compound; method; remark; atomic volume [Å3/atom]; measured
fcc Fe; CHGNet 0.3.0 (machine-learned potential); not the ground state; 10.7; volume 11.89 Å³/atom (diffraction)